Calculations on NbVRu4Zn2 [P4/mmm, tetragonal] ([110] axis strained uniaxially by +0.5%) with PET-OMAD-S (machine-learned potential) yield an average volume per atom of 13.7 Å³ per atom. With PET-OMat-S (machine-learned potential), we obtain for RuCu3Ga5 [I-4m2, tetragonal] (remark: without LO-TO splitting) a maximum zone-center phonon frequency (no LO-TO splitting) of 259 cm-1. Calculations on WSiO4 [I41md] (Imm2 order) with r²SCAN (remark: doubtful: a label or description may not fit the structure that was computed) yield a total-energy difference E − E(ordered I41md) of -0.005 meV per atom. In experiments on CdGeO3 (C2/c) at ambient pressure, the volume is 12.98 Å³/atom (diffraction). Calculations on CdGeO3 [R-3c, rhombohedral] (under 5 GPa) with PET-OMAD-S (machine-learned potential) yield an average volume per atom of 10.1 Å³ per atom. Calculations on C12H6Se6 [C2/c] with optB86b-vdW (remark: doubtful) yield an orientationally averaged effective hole mass (harmonic average) of 3.684 m0. Calculations on CuHfN2 [I41/amd, tetragonal] with PET-MAD-S 1.6 (machine-learned potential) yield a stiffness matrix element C44 of 85.67 GPa, a Poisson's ratio (Voigt–Reuss–Hill average) of 0.293, a polycrystalline longitudinal sound velocity of 5.762 km/s, a shear sound speed (polycrystalline) of 3.117 km/s and a Debye temperature ΘD from the average sound velocity of 462.3 K. Calculations on MgCdGe [F-43m] with PBEsol yield a Voigt–Reuss–Hill shear modulus of 22.28 GPa, a polycrystalline Young's modulus (Hill) of 58.80 GPa, a stiffness matrix element C11 of 84.46 GPa, a stiffness matrix element C12 of 39.17 GPa, a stiffness matrix element C44 of 22.05 GPa and a Poisson's ratio (Voigt–Reuss–Hill average) of 0.319. With AM05, we obtain for LiPtSn [F-43m, cubic] a computed band gap Eg of 0.00 eV. Calculations on Cs2CeBr6 [P-3m1, trigonal] with SG4 yield a computed band gap Eg of 1.31 eV. Calculations on TaNbN2 [Imm2, orthorhombic] (-3% isotropic strain within the (001) plane) with PET-OMAD-S+D3(BJ) (machine-learned potential) yield an E(ε) − E(0) of 49.33 meV per atom and an avg. in-plane stress (+ = tension) of -26.29 GPa. Calculations on SnGe5SeTe5 [Cm, monoclinic] ([001] axis strained uniaxially by -1.5%) with PET-OMat-S (machine-learned potential) yield an E(ε) − E(0) of 0.889 meV per atom and a σ (uniaxial, tension positive) of -0.635 GPa. Calculations on Hf2VC2N [Imm2, orthorhombic] with HSE06 yield a computed band gap Eg of 0.00 eV.